Calculations on the (11-20) surface of NiFe [P-6m2] (4.9 Å film) with DFT-PBEsol yield a net magnetic moment μ of 1.8 μ_B/atom.

With DFT-r2SCAN, we obtain for the Co1 Fe1 (110) surface [Pm-3m, no. 221] (9.9-Å-thick slab) a net magnetic moment μ of 2.3 μ_B/atom.

With DFT-PBE, we obtain for MnFeNi6 [P4/mmm] a net magnetic moment μ of 1.2 μ_B/atom.

In experiments on Ni3Al (Pm-3m), the saturation moment per atom is 0.0575 μB (L12). Calculations on gamma′-Ni3Al [Pm-3m] with DFT-r2SCAN yield a net magnetic moment μ of 0.2 μ_B/atom.

With AM05, we obtain for Co4 Ge1 Si3 [Amm2, no. 38] a net magnetic moment μ of 0.2 μ_B/atom.

With PW91, we obtain for the alpha-Fe (001) surface (4.2-Å-thick slab) a net magnetic moment μ of 2.8 μ_B/atom.

With DFT (LDA), we obtain for the alpha-Co (0001) surface [P63/mmc, no. 194] (4.0-Å-thick slab) a net magnetic moment μ of 1.7 μ_B/atom.

Calculations on F4 In1 Ti1 [P-43m, no. 215] with DFT-r2SCAN yield a net magnetic moment μ of 0.2 μ_B/atom.

Calculations on the (11-20) surface of IrCo [R-3m] (6.5 Å film) with DFT (LDA) (remark: doubtful) yield a net magnetic moment μ of 0.7 μ_B/atom.

With DFT-r2SCAN, we obtain for the (110) surface of FeCoPtNi [P4mm] (5.5 Å film) a net magnetic moment μ of 1.6 μ_B/atom.

Experimentally, LaCo2P2 (I4/mmm) has a saturation moment per atom of 0.156 μB (tetragonal, magnetic measurement). With DFT-PBEsol, we obtain for ThCr2Si2-type LaCo2P2 [I4/mmm, no. 139] a net magnetic moment μ of 0.2 μ_B/atom.

With DFT-PBE, we obtain for the Fe4 Ni3 (110) surface [C2/m, no. 12] (11.8-Å-thick slab) a net magnetic moment μ of 1.8 μ_B/atom.

With DFT (LDA), we obtain for Al2 Co3 Fe1 [P-3m1, no. 164] a net magnetic moment μ of 0.8 μ_B/atom.

Calculations on FeCoP [P-62m] with DFT-PBEsol yield a net magnetic moment μ of 0.7 μ_B/atom.

Calculations on a 2D sheet of Cr1 H2 O2 [Cmc21, no. 36] (number of layers: 2) with HSEsol (remark: not the ground state) yield a net magnetic moment μ of 0.8 μ_B/atom.

When Fe3Ge (Pm-3m) is measured, the saturation moment per atom is 1.65 μB (cubic L1_2 (ε1), 0 K). Calculations on Fe3Ge [Pm-3m] with DFT (LDA) yield a net magnetic moment μ of 1.6 μ_B/atom.

With DFT-PBEsol, we obtain for Nb1 Se4 V1 [P21/c, no. 14] a net magnetic moment μ of 0.3 μ_B/atom.

With DFT-PBEsol, we obtain for a (010) thin film of B1 Fe1 Ni1 (~8 Å thick ({100} of the parent tetragonal lattice), outermost Fe replaced by Mn) a net magnetic moment μ of 0.9 μ_B/atom.

Calculations on the Ga1 Ge1 Mn1 (001) surface [P4/nmm, no. 129] (17.6-Å-thick slab) with DFT-PBEsol yield a net magnetic moment μ of 0.8 μ_B/atom.

Calculations on the Cr1 Se1 (11-20) surface [P63/mmc, no. 194] (7.4-Å-thick slab) with DFT-PBE (remark: not the ground state) yield a net magnetic moment μ of 1.9 μ_B/atom.

Calculations on Co2 Mn1 Ti1 [Fm-3m, no. 225] with revPBE yield a net magnetic moment μ of 1.2 μ_B/atom.

Calculations on the Cr3S4-type Co3Se4 (001) surface (5.3-Å-thick slab) with DFT-PBEsol yield a net magnetic moment μ of 0.2 μ_B/atom.

Calculations on the Co1 Pt1 (11-20) surface [R-3m, no. 166] (6.6-Å-thick slab) with DFT (LDA) yield a net magnetic moment μ of 1.1 μ_B/atom.

With RPBE, we obtain for Cr1 Hf2 N3 [P-3m1, no. 164] a net magnetic moment μ of 0.3 μ_B/atom.

With DFT-HSE06, we obtain for F5 Mg1 V1 [C2/c, no. 15] a net magnetic moment μ of 0.3 μ_B/atom.

In experiments on Co2FeSi (Fm-3m), the saturation moment per atom is 1.48 μB (1.8 K, SQUID magnetometry). Calculations on full-Heusler Co2FeSi with DFT (LDA) yield a net magnetic moment μ of 1.3 μ_B/atom.

Calculations on Hf1 O8 Ta2 Ti1 [I4/mmm, no. 139] with DFT-r2SCAN yield a net magnetic moment μ of 0.1 μ_B/atom.

Calculations on Mo1 Nb2 O6 V1 [R3, no. 146] with DFT-PBE yield a net magnetic moment μ of 0.3 μ_B/atom.

Calculations on Ba2 Ni1 O6 W1 [Fm-3m, no. 225] with PBEsol0 yield a net magnetic moment μ of 0.2 μ_B/atom.

With DFT-PBE, we obtain for the L12 Fe3Pt (111) surface [Pm-3m, no. 221] (10.6-Å-thick slab) a net magnetic moment μ of 2.1 μ_B/atom.

Calculations on a (10-10) film of CrFe2 (about 10 Å thick ({211} on the underlying cubic axes)) with WC yield a net magnetic moment μ of 1.3 μ_B/atom.

In experiments on FeB (Pnma), the saturation moment per atom is 0.549 μB (powder, magnetometry). With DFT (LDA), we obtain for β-FeB a net magnetic moment μ of 0.6 μ_B/atom.